{"formula": "indium", "sg": "I4/mmm", "xc": "RPBE", "a [Å]": 3.386, "unit-cell edge length c [Å]": 5.022, "lab value": "a = 3.25, c = 4.95 Å (tetragonal)"}
{"formula": "hexagonal erbium disilicide", "xc": "BLYP", "a [Å]": 4.161, "unit-cell edge length c [Å]": 3.975, "lab value": "a = 3.799, c = 4.089 Å (AlB2 type)"}
{"formula": "cubic tantalum carbide", "xc": "optB88-vdW", "a [Å]": 4.479, "lab value": "a = 4.456 Å"}
{"formula": "NdIr2", "sg": "Fd-3m", "xc": "revPBE+D3", "a [Å]": 7.591, "lab value": "a = 7.605 Å (diffraction)"}
{"formula": "EuCd2P2", "sg": "P-3m1", "xc": "BEEF-vdW", "a [Å]": 4.390, "unit-cell edge length c [Å]": 7.188, "lab value": "a = 4.325, c = 7.177 Å (trigonal CaAl2Si2-type, 298 K, XRD)"}
{"formula": "Pd2In3", "sg": "P-3m1", "xc": "HSEsol", "a [Å]": 4.517, "unit-cell edge length c [Å]": 5.483, "lab value": "a = 4.535, c = 5.512 Å (D5_13)"}
{"formula": "Fe2As", "sg": "P4/nmm", "xc": "HSEsol", "a [Å]": 3.694, "unit-cell edge length c [Å]": 6.040, "lab value": "a = 3.634, c = 5.985 Å (Cu2Sb type)"}
{"formula": "CuP2", "sg": "P21/c", "xc": "BLYP", "a [Å]": 5.721, "b lattice parameter [Å]": 5.042, "unit-cell edge length c [Å]": 8.027, "angle β between lattice vectors a and c [°]": 108.76, "lab value": "a = 5.8, b = 4.806, c = 7.526 Å (X-ray diffraction, on the paper's own axes)"}
{"formula": "Ni3Sn-type Sc3In", "xc": "DFT-PBE", "a [Å]": 6.421, "unit-cell edge length c [Å]": 5.218, "lab value": "a = 6.42, c = 5.18 Å (X-ray diffraction)"}
{"formula": "GdPdBi", "sg": "F-43m", "xc": "DFT (r2SCAN)", "a [Å]": 6.729, "lab value": "a = 6.68 Å (single crystal, XRD on crystal facets)"}
{"formula": "MgCu2-type YFe2", "xc": "BLYP", "a [Å]": 7.366, "lab value": "a = 7.357 Å (C15 cubic Laves phase, 300 K, powder XRD)"}
{"formula": "mercuric sulfate", "sg": "Pmn2_1", "xc": "HSE06+D3", "a [Å]": 6.572, "b lattice parameter [Å]": 4.776, "unit-cell edge length c [Å]": 4.829, "lab value": "a = 6.581, b = 4.785, c = 4.821 Å (diffraction, on the paper's own axes)"}
{"formula": "nickel orthosilicate", "sg": "Fd-3m", "xc": "PBE+U", "a [Å]": 8.164, "lab value": "a = 8.043 Å (γ (spinel), 296 K, X-ray diffraction)"}
{"formula": "Cs2Ba3(P2O7)2", "sg": "P212121", "xc": "B3LYP", "a [Å]": 9.087, "b lattice parameter [Å]": 9.914, "unit-cell edge length c [Å]": 18.978, "lab value": "a = 9.017, b = 9.606, c = 18.689 Å (296 K, diffraction, on the paper's own axes)"}
{"formula": "barium copper sulfur fluoride", "sg": "P4/nmm", "xc": "SCAN", "a [Å]": 4.081, "unit-cell edge length c [Å]": 9.056, "lab value": "a = 4.123, c = 9.033 Å"}
{"formula": "Rb2CO3", "sg": "P21/c", "xc": "r2SCAN0", "a [Å]": 5.840, "b lattice parameter [Å]": 9.998, "unit-cell edge length c [Å]": 7.384, "angle β between lattice vectors a and c [°]": 98.02}
{"formula": "trigonal selenium", "xc": "DFT (r2SCAN)", "a [Å]": 4.507, "unit-cell edge length c [Å]": 4.991, "lab value": "a = 4.36, c = 4.95 Å (gray (hexagonal))"}
{"formula": "monoclinic hafnium oxide", "sg": "P2_1/c", "xc": "PBE+D3", "a [Å]": 5.127, "b lattice parameter [Å]": 5.202, "unit-cell edge length c [Å]": 5.306, "angle β between lattice vectors a and c [°]": 99.51, "lab value": "a = 5.117, b = 5.175, c = 5.291 Å (on the paper's own axes)"}
{"formula": "Heusler Ni2TiSn", "xc": "r2SCAN+D4", "a [Å]": 6.050, "lab value": "a = 6.09 Å"}
{"formula": "Heusler Cu2MnIn", "xc": "B3LYP", "a [Å]": 6.349, "lab value": "a = 6.18 Å (L2_1)"}
{"formula": "alpha-antimony tetroxide", "xc": "DFT-PBEsol", "a [Å]": 5.474, "b lattice parameter [Å]": 4.840, "unit-cell edge length c [Å]": 11.799, "lab value": "a = 5.456, b = 4.814, c = 11.787 Å (diffraction, on the paper's own axes)"}
{"formula": "Pt5Se4", "sg": "P21/c", "xc": "DFT-PBEsol", "a [Å]": 6.573, "b lattice parameter [Å]": 4.624, "unit-cell edge length c [Å]": 11.094, "angle β between lattice vectors a and c [°]": 101.40, "lab value": "a = 6.577, b = 4.61, c = 11.122 Å (X-ray diffraction, on the paper's own axes)"}
{"formula": "Sr3Cr2O8", "sg": "R-3m", "xc": "r2SCAN+rVV10", "a [Å]": 5.521, "unit-cell edge length c [Å]": 20.145, "lab value": "a = 5.572, c = 20.172 Å (trigonal R-3m, 300 K, powder XRD)"}
{"formula": "C15 MgCu2", "xc": "PBE+D3", "a [Å]": 6.910, "lab value": "a = 7.08 Å (C15)"}
{"formula": "PbBi2S4", "sg": "Pnma", "xc": "HSEsol", "a [Å]": 11.727, "b lattice parameter [Å]": 4.030, "unit-cell edge length c [Å]": 14.453, "lab value": "a = 11.742, b = 4.081, c = 14.522 Å (diffraction, on the paper's own axes)"}
{"formula": "layered perovskite Sr2RuO4", "sg": "I4/mmm", "xc": "DFT (LDA)", "a [Å]": 3.794, "unit-cell edge length c [Å]": 12.540, "lab value": "a = 3.887, c = 12.747 Å (diffraction)"}
{"formula": "Cd4P2I3", "sg": "Pbca", "xc": "PBE0", "a [Å]": 12.701, "b lattice parameter [Å]": 13.085, "unit-cell edge length c [Å]": 12.812, "lab value": "a = 12.654, b = 12.89, c = 12.725 Å (diffraction, on the paper's own axes)"}
{"formula": "tetragonal cerium dicarbide", "xc": "DFT (r2SCAN)", "a [Å]": 3.829, "unit-cell edge length c [Å]": 6.405, "lab value": "a = 3.88, c = 6.49 Å (C11)"}
{"formula": "brucite Mg(OH)2", "sg": "P-3m1", "xc": "vdW-DF2", "a [Å]": 3.209, "unit-cell edge length c [Å]": 4.918, "lab value": "a = 3.15, c = 4.77 Å (brucite)"}
{"formula": "AgBiP2Se6", "sg": "R-3", "xc": "AM05", "remark": "it relaxed far from the starting structure", "a [Å]": 6.636, "unit-cell edge length c [Å]": 65.948, "lab value": "a = 6.644, c = 39.636 Å (powder X-ray diffraction)"}
{"formula": "Cr3B4", "sg": "Immm", "xc": "r2SCAN+D3", "a [Å]": 2.916, "b lattice parameter [Å]": 2.969, "unit-cell edge length c [Å]": 12.835, "lab value": "a = 2.952, b = 2.986, c = 13.02 Å (diffraction, on the paper's own axes)"}
{"formula": "cesium arsenide", "sg": "P6_3cm", "xc": "MS2", "a [Å]": 10.808, "unit-cell edge length c [Å]": 11.217, "lab value": "a = 10.783, c = 11.147 Å (single crystal, 293 K, single-crystal X-ray diffraction)"}